With HSE06@PBE, we obtain for rhombohedral Rb3Au3Sb2 (R-3m, #166) (-1.5% uniaxial strain along [0001]) a calculated electronic band gap of 1.63 eV.

With PBE+U, we obtain for monoclinic Sr2ScVO6 (P2_1/c, #14) a lattice parameter along the a axis of 5.650 Å, a unit cell dimension b of 5.623 Å, a cell length c of 9.735 Å and an interaxial angle β in the conventional cell of 125.4 degrees.

Calculations on β-FeB (Pnma) (-1.6% biaxial strain in the (001) plane) with PBEsol yield a net spin moment of 0.55 μB per atom. When unstrained FeB (Pnma) is measured, the saturation moment per atom is 0.56 μB (extrapolated to 0 K).

Calculations on a 2D slab of GeSb2Se4 with PBE+D2 (remark: doubtful) yield an electron affinity χ of 4.75 eV.

Calculations on triclinic SnGeSeS3 (P1, #1) with GLLB-SC yield a calculated direct gap Eg,dir of 3.219 eV.

Calculations on rhombohedral Tl3AsSe3 (R3m, #160) with PBEsol yield a volume per atom of 27.8 Å3/atom. As measured, Tl3AsSe3 (R3m) has a volume of 28.50 Å³/atom (diffraction).

With GFN1-xTB (tight binding), we obtain for Ti3CN2 (P-3m1) (+1.5% biaxial strain in the (0001) plane) (remark: without LO-TO splitting) a maximum zone-center phonon frequency (no LO-TO splitting) of 488 1/cm.

With PET-MAD-S 1.6 (machine-learned potential), we obtain for trigonal ordered AlP0.5As0.5 (P3m1, #156) a volume per atom of 21.7 Å3/atom.

With PBEsol, we obtain for GeSSe (P2/m) a calculated electronic band gap of 0.00 eV.

Calculations on Y2Mo2O7 (Fd-3m) with SCAN yield a net spin moment of 0.36 μB per atom.

Calculations on trigonal WMo3Se2Te6 (P3m1, #156) (+3% biaxial strain in the (0001) plane) with rev-vdW-DF2 yield a strain energy per atom of 20.59 meV atom⁻¹ and a mean in-plane normal stress in the tension-positive convention of 4.444 GPa.

Calculations on rhombohedral ordered AlP0.4As0.6 (R3m, #160) with rev-vdW-DF2 yield a lowest optical-branch frequency at the BZ center (negative for an imaginary mode) of 55.44 1/cm.